Computed values

Compound  Space group  Case  Functional  Remark  Result  observed
B1 lutetium nitride  -  (001) slab, 14.1-Å-thick slab  HSE06  -  electron affinity 2.72 eV  -
titanium orthosilicate (TiSiO₄)  No. 26  (010) slab, 15.3-Å-thick slab  r2SCAN  -  electron affinity 3.26 eV  -
beta-strontium disilicide  No. 141  neutral oxygen at an interstitial site, calculated in a cell of 30 atoms  PW91  -  density of states within about 0.4 eV of the Fermi level 0.309 states/eV per atom  -
indium monosulfide (InS)  No. 194  -  PBE+D3(BJ)  -  hole mass (harmonic mean over directions) 0.260 m_e  -
InGaS2  R3m  sheet, 2 layers  LDA  -  cleavage energy 0.19 J/m2  -
germanium dioxide (GeO₂)  No. 141  silver substituting for germanium, substituted fraction x = 1/10  HSE06@PBE  doubtful  calculated widest gap near the Fermi level 1.556 eV  undoped GeO2 (rutile, P42/mnm): band gap 4.6 eV (single crystal, spectroscopic ellipsometry)
LuYAl₂O₆  No. 44  zirconium substituting for lutetium, substituted fraction x = 1/4  PBE  -  calculated widest gap near the Fermi level 3.873 eV; calculated gap between filled and empty levels 0.364 eV  -
GeSb₂Se₂Te₂  No. 160  -  r2SCAN  doubtful: it includes the strain energy of another functional's geometry  formation energy -0.12 eV/atom  -